Simulation summary

Compound  Space group  System  Method  Remark  Result  lab value
NbRuNiAl  I-4m2  at 4 GPa  r2SCAN  -  unit-cell parameter a 3.993 angstrom; unit cell dimension c 6.900 angstrom; mass per unit volume 8.444 g cm⁻³; avg. NN distance r_NN 2.638 angstrom; shortest Ni–neighbor distance in the first coordination shell 2.638 angstrom; maximum distance from Ni to its first-shell neighbors 2.823 angstrom  -
BiPSc2  P6_3/mmc, No. 194  +0.5% biaxial strain parallel to (11-20)  r2SCAN  -  unit-cell parameter a 3.934 angstrom; unit cell dimension c 13.64 angstrom; mass per unit volume 6.023 g cm⁻³; avg. NN distance r_NN 2.759 angstrom; shortest Bi–neighbor distance in the first coordination shell 3.007 angstrom; maximum distance from Bi to its first-shell neighbors 3.009 angstrom  -
AgBTi  Cmcm, No. 63  -1.2% biaxial strain parallel to (100)  r2SCAN  -  unit-cell parameter a 3.379 angstrom; unit cell dimension b 14.60 angstrom; unit cell dimension c 3.023 angstrom; mass per unit volume 7.417 g cm⁻³; avg. NN distance r_NN 2.170 angstrom; shortest B–neighbor distance in the first coordination shell 1.742 angstrom  -
Li3Tl2Br5  C2/m  -0.5% biaxial strain in the (001) plane  r2SCAN  -  unit-cell parameter a 14.55 angstrom; unit cell dimension b 4.197 angstrom; unit cell dimension c 10.19 angstrom; mass per unit volume 4.976 g cm⁻³; avg. NN distance r_NN 2.703 angstrom; shortest Br–neighbor distance in the first coordination shell 2.495 angstrom  -
CaCu2Sn2  C2/m, No. 12  -  PBEsol  -  unit-cell parameter a 10.82 angstrom; unit cell dimension b 4.184 angstrom; unit cell dimension c 4.796 angstrom; mass per unit volume 6.502 g cm⁻³; avg. NN distance r_NN 2.653 angstrom; cell angle beta (conventional cell) 107.8 deg  a = 10.943, b = 4.222, c = 4.834 Å (diffraction, on the paper's own axes)
Ga2O3  Pbcn, No. 60  +1% biaxial strain parallel to (100)  r2SCAN  -  unit-cell parameter a 7.276 angstrom; unit cell dimension b 5.046 angstrom; unit cell dimension c 5.161 angstrom; mass per unit volume 6.569 g cm⁻³; avg. NN distance r_NN 1.946 angstrom; shortest O–neighbor distance in the first coordination shell 1.939 angstrom  unstrained Ga2O3 (alpha, R-3c): density = 6.44 g/cm³
ordered In0.4Al0.6As  Imm2, No. 44  -  r2SCAN  -  unit-cell parameter a 4.129 angstrom; unit cell dimension b 20.64 angstrom; unit cell dimension c 5.846 angstrom; mass per unit volume 4.567 g cm⁻³; avg. NN distance r_NN 2.491 angstrom  -
ordered PtS0.5Se1.5  Cm, No. 8  -  r2SCAN+D3(BJ)  -  unit-cell parameter a 12.26 angstrom; unit cell dimension b 3.681 angstrom; unit cell dimension c 6.374 angstrom; mass per unit volume 8.907 g cm⁻³; avg. NN distance r_NN 2.456 angstrom; cell angle beta (conventional cell) 121.3 deg  -
Al2O3  Cmc2_1, No. 36  +1% biaxial strain parallel to (001)  r2SCAN  -  unit-cell parameter a 9.773 angstrom; unit cell dimension b 5.565 angstrom; unit cell dimension c 4.900 angstrom; mass per unit volume 2.542 g cm⁻³; avg. NN distance r_NN 1.728 angstrom; shortest O–neighbor distance in the first coordination shell 1.688 angstrom  unstrained Al2O3 (phase not stated): density = 3.986 g/cm³ (X-ray)
P2S3  Pmn2_1, No. 31  -  rVV10  -  unit-cell parameter a 10.81 angstrom; unit cell dimension b 5.182 angstrom; unit cell dimension c 4.455 angstrom; mass per unit volume 2.104 g cm⁻³; avg. NN distance r_NN 2.162 angstrom  -
KAuF6  R-3m  -  r2SCAN  doubtful: two programs disagree under PBEsol  unit-cell parameter a 7.601 angstrom; mean bond length between the K site and its 12 nearest neighbours 2.886 angstrom  a = 7.496, c = 7.315 Å (diffraction)
Ca4PbTe5  I4/mmm  at 0.5 GPa  r2SCAN  -  unit-cell parameter a 4.520 angstrom; unit cell dimension c 31.98 angstrom; mass per unit volume 5.111 g cm⁻³; avg. NN distance r_NN 3.179 angstrom; shortest Te–neighbor distance in the first coordination shell 3.168 angstrom; maximum distance from Te to its first-shell neighbors 3.245 angstrom  -
Al2BaSe6Si  P1, No. 1  -1.2% biaxial strain parallel to (010)  HSE06  -  unit-cell parameter a 6.393 angstrom; unit cell dimension b 6.606 angstrom; unit cell dimension c 6.656 angstrom; mass per unit volume 4.343 g cm⁻³; avg. NN distance r_NN 2.423 angstrom; shortest Ba–neighbor distance in the first coordination shell 3.452 angstrom  -
B2La2NiPdRh4  I4/mmm, No. 139  -  r2SCAN  -  unit-cell parameter a 6.034 angstrom; unit cell dimension c 8.400 angstrom; mass per unit volume 9.514 g cm⁻³; avg. NN distance r_NN 2.274 angstrom  -
IrSF  P3m1  at 6 GPa  HSE06+D3  -  unit-cell parameter a 3.321 angstrom; unit cell dimension c 4.432 angstrom; mass per unit volume 9.545 g cm⁻³; avg. NN distance r_NN 2.231 angstrom; shortest Ir–neighbor distance in the first coordination shell 2.230 angstrom; maximum distance from Ir to its first-shell neighbors 2.233 angstrom  -
AlIn2PSb2  Cm, No. 8  at p = 4 GPa  HSE06  -  unit-cell parameter a 14.14 angstrom; unit cell dimension b 4.296 angstrom; unit cell dimension c 6.063 angstrom; mass per unit volume 5.280 g cm⁻³; avg. NN distance r_NN 2.489 angstrom; shortest Sb–neighbor distance in the first coordination shell 2.614 angstrom  -